crystal & space group & system & experiment & functional & remark & result \\
\hline
HfAl$_4$C$_4$ & P-3m1, trigonal & - & - & HSE06 & - & calculated band gap E$_g$ 0.48 eV \\
natisite-type Na$_2$TiGeO$_5$ & - & - & - & r2SCAN & - & bulk modulus B$_0$ 94 GPa \\
Hf2Ru5Ga2 & P3m1 & - & - & r2SCAN & - & shear modulus 96 GPa; E 250 GPa \\
Sr$_2$Si$_5$N$_8$ & Pnma, orthorhombic & - & - & r2SCAN+U, at the ground state's structure & - & Ce(III) 5d level depth below E$_C$ (est.) 1.25 eV \\
SrCu$_2$Si$_2$ (103) surface & I4/mmm, tetragonal & - & - & RPBE & - & adsorption energy of atomic nitrogen at the GGA-RPBE level -0.10 eV; E$_{ads}$ of N$_2$ (RPBE) -0.11 eV; ΔE_N* − ΔE_N$_2$* from RPBE 0.01 eV \\
double perovskite Sr$_2$InSbO$_6$ (100) surface & - & - & - & r2SCAN & - & surface energy per unit area 1.39 J m⁻² \\
CaMnSi & P4/nmm & (001) surface & - & r2SCAN & on (001), N next to Ca, H to Si & r²SCAN co-adsorption energy of adjacent NH$_3$ fragments -0.80 eV \\
LiScU$_2$O$_4$Cl$_8$ & P-1, triclinic & - & - & r2SCAN+rVV10 & - & crystal density 4.10 g/cm^3; energy relative to competing phases 13 meV atom⁻¹; crystal binding energy relative to isolated atoms 5.02 eV per atom \\
BaLu$_2$S$_4$ & Cmcm, orthorhombic & - & BaLu2S4 (CaFe2O4 type, Pnma): density 5.99 g/cm³ (X-ray density) & r2SCAN & - & crystal density 5.89 g/cm^3; energy relative to competing phases 34 meV atom⁻¹; crystal binding energy relative to isolated atoms 5.59 eV per atom \\
Na$_3$HI$_2$ & Pnma, orthorhombic & gap: HSE06 & - & the Bethe-Salpeter equation (on r2SCAN's bands) & - & E$_b$^BSE (lowest singlet exciton) 0.652 eV; splitting between the lowest singlet and the lowest bright exciton 55 meV; E(first non-dark singlet) − E(S$_1$) 55 meV; total oscillator strength of the lowest bright exciton 0.17 per nm³; f$_{osc}$ (first bright exciton, optimal polarization) 0.5 per nm³ \\
Al$_5$C$_3$N & P6$_3$/mmc, hexagonal & - & Al5C3N (P63mc): volume 11.22 Å³/atom (diffraction) & r2SCAN+rVV10 & - & mean atomic volume 11.1 Å³ per atom \\
Rb$_2$Na$_{12}$Sr$_3$Te$_{10}$ & R-3m, rhombohedral & - & - & vdW-DF-cx & - & heat of formation -1.09 eV per atom \\
TiTaReAu & P4/nmm, tetragonal & - & - & PBEsol & - & mean atomic volume 16.0 Å³ per atom \\
Lu$_6$PtI$_{10}$ & P-1, triclinic & - & - & r2SCAN+rVV10 & - & crystal density 6.90 g/cm^3; energy relative to competing phases -4 meV atom⁻¹; crystal binding energy relative to isolated atoms 4.20 eV per atom \\
Sc$_4$TiN$_4$ (310) surface & I4/m, tetragonal & - & - & r2SCAN & - & WF 2.39 eV \\
Zr$_{15}$WO$_9$N$_{16}$ & R3, rhombohedral & - & - & r2SCAN & - & calculated smallest valence-to-conduction band separation at the same k-point 2.24 eV \\